Simulation summary

Task: estimate the HSE06 hybrid DFT result for zinc-blende BP (temperature: 300).
Answer: lattice thermal conductivity in its best direction at 300 K by the Boltzmann equation in HSE06 554.73 W/(m K), mean lattice thermal conductivity with one isotope of each element at 300 K by the Boltzmann equation in HSE06 627.86 W/(m K), share of the heat-carrying phonons' scattering that is by four-phonon collisions at 300 K by the Boltzmann equation in HSE06 2.1 %, free path beyond which half of the heat is carried at 300 K by the Boltzmann equation in HSE06 700.6 nm, lattice thermal conductivity along a at 300 K by the Boltzmann equation in HSE06 554.73 W/(m K) and lattice thermal conductivity along b at 300 K by the Boltzmann equation in HSE06 554.73 W/(m K)
Measurements on it find a thermal conductivity of 4.6 W/(cm K), or 460 W/(m K) (zincblende).

Q: What does HSE06 hybrid DFT give for AgMg2GaS4 [I-42m] (temperature: 300)?
A: The lattice thermal conductivity in its best direction at 300 K by the Boltzmann equation in HSE06 is 3.80 W/(m K), the mean lattice thermal conductivity with one isotope of each element at 300 K by the Boltzmann equation in HSE06 is 3.71 W/(m K), the share of the heat-carrying phonons' scattering that is by four-phonon collisions at 300 K by the Boltzmann equation in HSE06 is 20.3 %, the free path beyond which half of the heat is carried at 300 K by the Boltzmann equation in HSE06 is 56.2 nm, the lattice thermal conductivity along a at 300 K by the Boltzmann equation in HSE06 is 3.80 W/(m K) and the lattice thermal conductivity along b at 300 K by the Boltzmann equation in HSE06 is 3.80 W/(m K).

Task: estimate the HSE06 hybrid DFT result for the zinc beryllium telluride ZnBe3Te4 [#215].
Answer: lattice thermal conductivity in its best direction at 300 K by the Boltzmann equation in HSE06 25.61 W/(m K)

Q: What does HSE06 hybrid DFT give for stannite Cu2ZnGeSe4 [I-42m] (temperature: 300)?
A: The lattice thermal conductivity in its best direction at 300 K by the Boltzmann equation in HSE06 is 6.10 W/(m K), the mean lattice thermal conductivity with one isotope of each element at 300 K by the Boltzmann equation in HSE06 is 5.91 W/(m K), the share of the heat-carrying phonons' scattering that is by four-phonon collisions at 300 K by the Boltzmann equation in HSE06 is 14.0 %, the free path beyond which half of the heat is carried at 300 K by the Boltzmann equation in HSE06 is 161.6 nm, the lattice thermal conductivity along a at 300 K by the Boltzmann equation in HSE06 is 6.10 W/(m K) and the lattice thermal conductivity along b at 300 K by the Boltzmann equation in HSE06 is 6.10 W/(m K).
Experiment gives Cu2ZnGeSe4 (phase not stated) a thermal conductivity of 3.21 W/(m K) (300 K).

Task: estimate the HSE06 hybrid DFT result for zircon-type YVO4.
Answer: lattice thermal conductivity in its best direction at 300 K by the Boltzmann equation in HSE06 11.37 W/(m K)

Q: What does HSE06 hybrid DFT give for Mg2VO3 [P-3m1] (temperature: 300) (remark: without scattering by spins)?
A: The lattice thermal conductivity in its best direction at 300 K by the Boltzmann equation in HSE06 is 32.15 W/(m K), the mean lattice thermal conductivity with one isotope of each element at 300 K by the Boltzmann equation in HSE06 is 31.35 W/(m K), the lattice thermal conductivity along a at 300 K by the Boltzmann equation in HSE06 is 32.15 W/(m K), the lattice thermal conductivity along b at 300 K by the Boltzmann equation in HSE06 is 32.15 W/(m K) and the lattice thermal conductivity along c at 300 K by the Boltzmann equation in HSE06 is 23.76 W/(m K).

Q: What does HSE06 hybrid DFT give for Y2ZrO5 [Cmc21]?
A: The lattice thermal conductivity in its best direction at 300 K by the Boltzmann equation in HSE06 is 10.62 W/(m K) and the rise in the lattice thermal conductivity in HSE06 at 300 K with one isotope of each element is 0.26 %.

Task: estimate the HSE06 hybrid DFT result for Ag2ZnGeTe4 [I-4].
Answer: lattice thermal conductivity in its best direction at 300 K by the Boltzmann equation in HSE06 1.58 W/(m K)

Q: What does HSE06 hybrid DFT give for Ti(SeO3)2 [P21/c] (temperature: 300)?
A: The lattice thermal conductivity in its best direction at 300 K by the Boltzmann equation in HSE06 is 3.19 W/(m K), the mean lattice thermal conductivity with one isotope of each element at 300 K by the Boltzmann equation in HSE06 is 2.48 W/(m K), the share of the heat-carrying phonons' scattering that is by four-phonon collisions at 300 K by the Boltzmann equation in HSE06 is 25.1 %, the free path beyond which half of the heat is carried at 300 K by the Boltzmann equation in HSE06 is 8.9 nm, the lattice thermal conductivity along a at 300 K by the Boltzmann equation in HSE06 is 3.19 W/(m K) and the lattice thermal conductivity along b at 300 K by the Boltzmann equation in HSE06 is 2.01 W/(m K).

Task: estimate the HSE06 hybrid DFT result for Mg2GeO4 [Fd-3m].
Answer: lattice thermal conductivity in its best direction at 300 K by the Boltzmann equation in HSE06 31.18 W/(m K)

Q: What does HSE06 hybrid DFT give for sphalerite ZnTe (temperature: 300)?
A: The lattice thermal conductivity in its best direction at 300 K by the Boltzmann equation in HSE06 is 17.29 W/(m K), the mean lattice thermal conductivity with one isotope of each element at 300 K by the Boltzmann equation in HSE06 is 17.95 W/(m K), the share of the heat-carrying phonons' scattering that is by four-phonon collisions at 300 K by the Boltzmann equation in HSE06 is 19.2 %, the free path beyond which half of the heat is carried at 300 K by the Boltzmann equation in HSE06 is 346.6 nm, the lattice thermal conductivity along a at 300 K by the Boltzmann equation in HSE06 is 17.29 W/(m K) and the lattice thermal conductivity along b at 300 K by the Boltzmann equation in HSE06 is 17.29 W/(m K).
In experiments on it, the thermal conductivity is 18 W/(m K) (300 K).

Task: estimate the HSE06 hybrid DFT result for MgAl2O4 spinel.
Answer: lattice thermal conductivity in its best direction at 300 K by the Boltzmann equation in HSE06 36.10 W/(m K)